formula & symmetry & case & functional & remark & volume [Å³ per atom] & measured \\
\hline
rock-salt magnesium selenide & Fm-3m & -4.5% uniaxial strain along [111] & PET-OMAD-S (machine-learned potential) & - & 19.8 & - \\
tetragonal GeSiC2 & P-4m2 & at 2 GPa & GGA-PBEsol & - & 11.0 & - \\
tetragonal Zn-Ag-Al compound Zn2Ag2Al & I4/mmm & - & HSE & - & 16.4 & - \\
Cu2Ga2Se3Te & C2 & - & GGA-PBEsol & - & 22.7 & - \\
tetragonal HfGeP & P4/nmm & - & PET-MAD-S 1.6 (machine-learned potential) & - & 17.6 & - \\
half-Heusler TiPtSn & F-43m & - & LAK & - & 20.4 & volume = 19.48 Å³/atom (diffraction) \\
SrIrRhS6 & P312 & - & HSE & - & 19.7 & - \\
Nb2Ta & C2/m & +1.5% uniaxial strain along [100] & rev-vdW-DF2 & - & 17.9 & - \\
rhombohedral Pt-Cu-Al compound PtCuAl4 & R-3m & - & MS0 & - & 16.4 & - \\
tetragonal La-Ca-Al compound La2CaAl & P4/mmm & - & GGA-PBEsol & doubtful: it relaxed to a cell whose proportions differ from the given one's by over 8% & 32.5 & - \\
hexagonal hafnium titanium boride HfTi2B6 & P6/mmm & - & optB86b-vdW & - & 9.0 & - \\
Mg2AgAlTe4 & I-42m & - & r2SCAN+rVV10 & - & 31.8 & - \\
monoclinic BiSBr (bismuth sulfobromide) & P21/m & - & MACE-MPA-0+D3(BJ) (machine-learned potential) & - & 30.4 & BiSBr (Pnma): volume = 26.00 Å³/atom (diffraction) \\
tetragonal tin lead telluride Sn4PbTe5 & I4 & - & LDA & - & 30.8 & - \\
monoclinic Sn5GeSi4C2 & Cm & +2% biaxial strain in the (001) plane & PET-MAD-S 1.6 (machine-learned potential) & - & 22.5 & - \\
ZnHg3Se2STe & Pm & - & PET-OMat-S (machine-learned potential) & - & 29.3 & - \\
Au3AgZn4 & R-3m & at 10 GPa & r2SCAN+SOC & - & 14.5 & - \\
trigonal Al2NP & P3m1 & - & LDA & - & 14.7 & - \\
orthorhombic YSeI & Pmmn & -3% biaxial strain in the (001) plane & rVV10 & - & 34.5 & - \\
trigonal In6N3PAs2 & P31m & at 8 GPa & HSE & - & 19.4 & - \\
orthorhombic Al3GaC2O2 & Fmm2 & +1.6% uniaxial strain along [010] & LDA & - & 11.2 & - \\
Mo3Cu & Immm & - & SG4 & - & 14.6 & - \\
rhombohedral In4GaP2Sb3 & R3m & +2.4% biaxial strain in the (0001) plane & GGA-PBEsol & - & 30.6 & - \\
Li3Te2 & P4mm & - & AM05 & - & 24.1 & - \\